| Crystal | Space group | System | Method | Volume [A^3/atom] | experiment |
|---|---|---|---|---|---|
| Sn3Si4Ge7 | R3m | +0.5% biaxial strain in the (0001) plane | GFN1-xTB (tight binding) | 25.2 | - |
| ZnO | P42/mnm | -1% uniaxial strain along [001] | RPBE | 13.4 | unstrained ZnO (P63mc): volume = 11.80 Å³/atom (diffraction) |
| InGa₂AlO₆ | R3 | - | SevenNet-l3i5 (machine-learned potential) | 10.5 | - |
| Mo | Im-3m | - | GGA-PBEsol | 15.3 | volume = 15.59 Å³/atom (diffraction) |
| SnPt₂Te₆ | P3̄m1 | -0.8% [0001] uniaxial strain | PBE+D3(BJ) | 25.9 | - |
| CaMnAsBi | I4/mmm | - | GGA-PBE | 24.5 | - |
| cubic perovskite PbTiO₃ | - | at a pressure of 8 GPa | GGA-PBE | 12.0 | PbTiO3 (P4mm) at ambient pressure: volume = 12.63 Å³/atom (diffraction) |
| Sn₂SSe₃ | P3̄m1 | at a pressure of 1.5 GPa | PBE+D3(BJ) | 23.6 | - |
| YTaO₄ | Pmn2₁ | - | GGA-PBE | 22.0 | YTaO4 (P2/c): volume = 12.25 Å³/atom (diffraction) |
| alpha-Ga₂O₃ | R3̄c | -1% [0001] uniaxial strain | GGA-PBEsol | 9.6 | unstrained Ga2O3 (C2/m): volume = 10.44 Å³/atom (273 K, diffraction) |
| ZrTiN₂O | Cm | at a pressure of 10 GPa | CHGNet 0.3.0 (machine-learned potential) | 10.8 | - |
| Sn₂Ge₃SiN₈ | Cm | +1.2% [001] uniaxial strain | PET-OMAD-S (machine-learned potential) | 10.8 | - |